{"compound": "tetragonal SrTaRu₂Si₂", "space_group": "P4mm", "method": "MACE-MPA-0 (machine-learned potential)", "remark": "without LO-TO splitting", "highest optical phonon frequency at Γ [cm^-1]": 331}
{"compound": "monoclinic In₂Ga₄PAs₅", "space_group": "Pm", "method": "PET-MAD-S 1.6 (machine-learned potential)", "remark": "without LO-TO splitting", "highest optical phonon frequency at Γ [cm^-1]": 342}
{"compound": "trigonal GaAlPSb", "space_group": "P3m1", "method": "MACE-MPA-0 (machine-learned potential)", "remark": "without LO-TO splitting", "highest optical phonon frequency at Γ [cm^-1]": 407}
{"compound": "zinc-blende gallium bismide", "system": "(110) plane strained biaxially by -3%, remaining dimensions unchanged", "method": "RPBE", "remark": "without LO-TO splitting", "highest optical phonon frequency at Γ [cm^-1]": 182}
{"compound": "theta-tantalum(III) nitride", "system": "+1.5% (0001) biaxial strain", "method": "DFT-PBE", "remark": "without LO-TO splitting", "highest optical phonon frequency at Γ [cm^-1]": 510}
{"compound": "tungsten(IV) sulfide", "system": "atomically thin sheet", "method": "DFT-r2SCAN", "remark": "without LO-TO splitting", "highest optical phonon frequency at Γ [cm^-1]": 438}
{"compound": "rhombohedral K₂ClBr", "space_group": "R3̄m", "system": "[112̄0] axis strained uniaxially by +1.5%", "method": "vdW-DF-cx", "remark": "without LO-TO splitting", "highest optical phonon frequency at Γ [cm^-1]": 149}
{"compound": "cubic RbMo₂O₆", "space_group": "Fd3̄m", "method": "PET-OMat-S (machine-learned potential)", "remark": "without LO-TO splitting", "highest optical phonon frequency at Γ [cm^-1]": 505}
{"compound": "Ga4P3Sb", "space_group": "Cm", "method": "GFN1-xTB (tight binding)", "remark": "without LO-TO splitting", "highest optical phonon frequency at Γ [cm^-1]": 328}
{"compound": "Sc7InN8", "space_group": "C2/m", "method": "PET-OMat-S (machine-learned potential)", "remark": "without LO-TO splitting", "highest optical phonon frequency at Γ [cm^-1]": 620}
{"compound": "NbMoCSi", "space_group": "Pmm2", "method": "MACE-MPA-0 (machine-learned potential)", "remark": "without LO-TO splitting", "highest optical phonon frequency at Γ [cm^-1]": 360}
{"compound": "orthorhombic Fe₃Pt₄Ni₅", "space_group": "Pmmm", "method": "EAM (force field)", "remark": "without LO-TO splitting", "highest optical phonon frequency at Γ [cm^-1]": 272}
{"compound": "Pd3Al7", "space_group": "Im-3m", "method": "EAM (force field)", "remark": "without LO-TO splitting", "highest optical phonon frequency at Γ [cm^-1]": 312}
{"compound": "tetragonal YPbPS", "space_group": "P4/mmm", "system": "-3% (001) biaxial strain", "method": "MACE-MPA-0 (machine-learned potential)", "remark": "without LO-TO splitting", "highest optical phonon frequency at Γ [cm^-1]": 219}
{"compound": "tetragonal MnFePd₃Ni₃", "space_group": "P4̄m2", "method": "SevenNet-0 (machine-learned potential)", "remark": "without LO-TO splitting", "highest optical phonon frequency at Γ [cm^-1]": 218}
{"compound": "tetragonal TiRuIrAl", "space_group": "P4mm", "method": "MACE-MPA-0 (machine-learned potential)", "remark": "without LO-TO splitting", "highest optical phonon frequency at Γ [cm^-1]": 367}
{"compound": "cubic disilver oxide", "space_group": "Pn3̄m", "system": "-0.5% (001) biaxial strain", "experiment": "unstrained Ag2O (Pn-3m): highest zone-centre phonon 540 cm⁻¹ (powder, 300 K, far-infrared absorption)", "method": "PET-OMat-S (machine-learned potential)", "remark": "without LO-TO splitting", "highest optical phonon frequency at Γ [cm^-1]": 517}
{"compound": "Ti2V2Si3Sn", "space_group": "Pm", "method": "PET-OMat-S (machine-learned potential)", "remark": "without LO-TO splitting", "highest optical phonon frequency at Γ [cm^-1]": 460}
{"compound": "cubic Ni₂AgSn", "space_group": "Fm3̄m", "method": "DFT-PBEsol", "remark": "without LO-TO splitting", "highest optical phonon frequency at Γ [cm^-1]": 210}
{"compound": "TeSe", "space_group": "P3221", "system": "+1.6% biaxial strain in the (0001) plane, other dimensions held", "method": "PBE+D3(BJ)", "remark": "without LO-TO splitting", "highest optical phonon frequency at Γ [cm^-1]": 170}
{"compound": "trigonal Zn₂SeTe", "space_group": "P3m1", "method": "Stillinger-Weber (force field)", "remark": "without LO-TO splitting", "highest optical phonon frequency at Γ [cm^-1]": 314}
{"compound": "monoclinic Mo₄Cr₃N₇", "space_group": "C2/m", "method": "SevenNet-l3i5 (machine-learned potential)", "remark": "without LO-TO splitting", "highest optical phonon frequency at Γ [cm^-1]": 686}
{"compound": "tetragonal TiHfCN", "space_group": "P4/mmm", "system": "(001) plane strained biaxially by +2%, remaining dimensions unchanged", "method": "PET-OMat-S (machine-learned potential)", "remark": "without LO-TO splitting", "highest optical phonon frequency at Γ [cm^-1]": 567}
{"compound": "hexagonal CaMg₄Y", "space_group": "P6̄m2", "method": "PET-OMat-S (machine-learned potential)", "remark": "without LO-TO splitting", "highest optical phonon frequency at Γ [cm^-1]": 306}
{"compound": "orthorhombic Te₂MoO₉", "space_group": "Cmmm", "method": "PET-OMAD-S (machine-learned potential)", "remark": "without LO-TO splitting", "highest optical phonon frequency at Γ [cm^-1]": 849}
{"compound": "rhombohedral Si₅C₃Ge₂", "space_group": "R3m", "method": "PET-OMAD-S (machine-learned potential)", "remark": "without LO-TO splitting", "highest optical phonon frequency at Γ [cm^-1]": 760}
{"compound": "tetragonal Pb₂SnHfO₆", "space_group": "P4/mmm", "method": "SevenNet-l3i5 (machine-learned potential)", "remark": "without LO-TO splitting", "highest optical phonon frequency at Γ [cm^-1]": 718}
{"compound": "PbCdTe2", "space_group": "R3m", "method": "SevenNet-l3i5 (machine-learned potential)", "remark": "without LO-TO splitting", "highest optical phonon frequency at Γ [cm^-1]": 135}
{"compound": "CoRhAl6", "space_group": "P-6m2", "method": "PET-OMat-S (machine-learned potential)", "remark": "without LO-TO splitting", "highest optical phonon frequency at Γ [cm^-1]": 395}
{"compound": "trigonal MgZn₅S₃Se₃", "space_group": "P3m1", "method": "SevenNet-0 (machine-learned potential)", "remark": "without LO-TO splitting", "highest optical phonon frequency at Γ [cm^-1]": 322}
{"compound": "α-gallium mononitride", "experiment": "highest zone-centre phonon 692 cm⁻¹ (300 K, inelastic x-ray scattering)", "method": "MACE-MPA-0+D3(BJ) (machine-learned potential)", "remark": "without LO-TO splitting", "highest optical phonon frequency at Γ [cm^-1]": 671}
{"compound": "rock-salt stannous selenide", "space_group": "Fm3̄m", "system": "[001] axis strained uniaxially by -1.5%", "method": "DFT-PBE", "remark": "without LO-TO splitting", "highest optical phonon frequency at Γ [cm^-1]": 31}